Be₆SiO₈ (space group I4̄2m, no. 121) by HSE06 => theoretical minimum direct band gap 8.57 eV
Ta₂HfMg₃Nd₂La₂Ba₂O₁₈ (space group P3̄, no. 147) by HSE06 (remark: 4f levels left out) => theoretical minimum direct band gap 5.69 eV
HfP₂O₇ (hafnium pyrophosphate) (space group P2₁/c, no. 14) by HSEsol => theoretical minimum direct band gap 7.33 eV, theoretical band-gap energy (incl. SOC) 7.27 eV, theoretical density 4.13 g/cm^3, E_compound − E_competing phases 22 meV/atom; vs observed: HfP2O7 (Pa-3): density = 4.278 g/cm³ (X-ray)
PbTl₂S₂ (space group R3̄m, no. 166) by HSE06 => theoretical minimum direct band gap 0.61 eV
Sc₂Y₂Te₃Se₂S₂ (space group P2/m, no. 10) by HSE06 => theoretical minimum direct band gap 1.22 eV
Ta2Ru4ZnSn (space group R-3m) by HSE06 => theoretical minimum direct band gap 0.56 eV, theoretical density 13.10 g/cm^3, E_compound − E_competing phases -137 meV/atom
Tl₂O (thallous oxide) (space group P3̄m1, no. 164) by HSE06 => theoretical minimum direct band gap 1.23 eV
NaBO2 (space group R-3c) by HSE06 => theoretical minimum direct band gap 6.04 eV
pyrochlore scandium pyrogermanate by HSE06 => theoretical minimum direct band gap 5.74 eV
AlIn₃GeSiAs₄ (space group Pmn2₁, no. 31) by HSE06 => theoretical minimum direct band gap 1.09 eV
Be₄Sb₂SiTe₃ (space group I4̄m2, no. 119) by HSE06 => theoretical minimum direct band gap 1.63 eV
Mg₂Bi₂CaSi₃O₁₂ (space group I4₁/acd, no. 142) by HSE06 => theoretical minimum direct band gap 4.42 eV, theoretical density 5.66 g/cm^3, E_compound − E_competing phases 37 meV/atom
BiTlBa (space group P3m1, no. 156) by HSE06 => theoretical minimum direct band gap 1.04 eV
ferruccite (NaBF4) (space group Cmcm) by HSE06 => theoretical minimum direct band gap 10.61 eV
Zn2W3O8 (space group P63mc) by HSE06 => theoretical minimum direct band gap 3.08 eV, theoretical band-gap energy (incl. SOC) 2.93 eV
NaCu3TiSe4 (space group Cm) by HSE06 => theoretical minimum direct band gap 2.38 eV, theoretical density 4.88 g/cm^3, E_compound − E_competing phases 22 meV/atom
HgCaO₂ (space group C2/m, no. 12) by HSE06 => theoretical minimum direct band gap 4.72 eV
chalcopyrite zinc germanium nitride by HSE06 => theoretical minimum direct band gap 3.00 eV, theoretical band-gap energy (incl. SOC) 3.00 eV; vs observed: ZnGeN2 (Pna21): band gap = 3.2 eV (powder, diffuse reflectance at room temperature)
LaRbSiO₄ (space group P2₁2₁2₁, no. 19) by HSE06 => theoretical minimum direct band gap 6.48 eV, theoretical band-gap energy (incl. SOC) 6.48 eV
Sr3PbSeS3 (space group P4/mmm) by HSE06 => theoretical minimum direct band gap 1.83 eV
BeLiN (space group P6₃/mmc, no. 194) by HSE06+D3 => theoretical minimum direct band gap 5.45 eV, theoretical density 2.33 g/cm^3, E_compound − E_competing phases 71 meV/atom
CuB6Se2 (space group Aea2) by HSE06 => theoretical minimum direct band gap 1.73 eV
NbAcO₄ (space group I4₁/a, no. 88) by HSE06 => theoretical minimum direct band gap 6.07 eV
Bi₂CaO₄ (space group C2/m, no. 12) by r2SCAN+rVV10 => theoretical minimum direct band gap 2.43 eV